Computed values

crystal & space group & system & method & volume [Å^3/atom] & experiment \\
\hline
Y2IrCu3 & R-3m & - & r²SCAN+rVV10 & 17 & - \\
tetragonal Pd$_{5}$Pt$_{3}$ & I-4m2 & - & PET-OMat-S (machine-learned potential) & 15 & - \\
HfZr3Co4Pt4In4 & P-43m & - & GGA-PBEsol & 16 & - \\
hexagonal ZnAuPt$_{2}$Ba$_{4}$ & P-6m2 & +0.8% (11-20) biaxial strain & GGA-PBEsol & 38 & - \\
cubic BiRbCs$_{2}$F$_{6}$ & Fm-3m & - & r2SCAN meta-GGA & 24 & volume = 22.96 Å³/atom (diffraction) \\
tetragonal Mo$_{7}$Mn & P4/mmm & - & GGA-PBEsol & 15 & - \\
tetragonal NiFe$_{2}$Mn & P4/mmm & +0.8% (001) biaxial strain & MACE-MPA-0 (machine-learned potential) & 11 & - \\
orthorhombic PdCo$_{3}$Fe$_{4}$B$_{4}$ & Amm2 & - & GGA-PBEsol & 9 & - \\
LaCuNb2O7Cl & P4/mmm & - & r2SCAN meta-GGA & 15 & - \\
Sr$_2$CoCuP$_2$ & P$\bar{6}$m2, No. 187 & - & r2SCAN meta-GGA & 20 & - \\
hexagonal TiMoV$_{2}$N$_{4}$ & P-6m2 & - & vdW-DF3-opt1 & 9 & - \\
Zr5NbC5 & C2/m & - & HSE06 hybrid DFT & 14 & - \\